- K6PdPt(HSO3)2(SO3)2Cl4 [P1, triclinic]: an optimally tuned hybrid with spin-orbit coupling theoretical bandgap 5.4 eV
- dilithium tungstate-II: DFT-HSE06 theoretical bandgap 5.7 eV [lab value: Li2WO4 (R-3): optical gap 4.1 eV (direct-transition Tauc fit, Kubelka-Munk Tauc plot)]
- Cu2CdSnSe3S [Cm]: DFT-HSE06 theoretical bandgap 0.8 eV
- Ag2CdSiS4 [I-4]: DFT-r2SCAN theoretical bandgap 1.7 eV [lab value: Ag2CdSiS4 (Pmn21): band gap 2.56 eV (powder, diffuse reflectance)]
- Ca2PbSnTe4 [P4/mmm, tetragonal]: r2SCAN+rVV10 theoretical bandgap 0.4 eV
- HgWSe2 [P63/mmc, hexagonal]: r2SCAN+rVV10 theoretical bandgap 0.6 eV
- Nb2MnFeSi2 [P21/m, monoclinic]: DFT-r2SCAN theoretical bandgap 0.0 eV
- Zn8In3Ga5O20 [R3m, rhombohedral], start: HSE06: GW (G₀W₀@HSE06) theoretical bandgap 4.0 eV
- K2Sr14Ge3Te9 [P1]: DFT-HSE06 theoretical bandgap 1.7 eV
- Mg2CrV6O12 [Cc, monoclinic]: DFT-HSE06 theoretical bandgap 2.1 eV
- rubidium cadmium trichloride [Pnma, orthorhombic]: DFT-HSE06 theoretical bandgap 3.6 eV
- Yb3Ga2Si3O12 [Ia-3d, cubic]: DFT-r2SCAN theoretical bandgap 0.0 eV
- Na2Ga2SiSe6 [I4/mcm, tetragonal]: r2SCAN+rVV10 theoretical bandgap 2.0 eV
- Zn2AuScO4 [P-3m1, trigonal], start: r²SCAN: GW (G₀W₀@r2SCAN) theoretical bandgap 2.4 eV
- NaThMg2P2N [P4/nmm, tetragonal]: DFT-HSE06 theoretical bandgap 2.1 eV
- BiCu16Zn7AlGe7S32 [Cm, monoclinic]: B3LYP theoretical bandgap 1.6 eV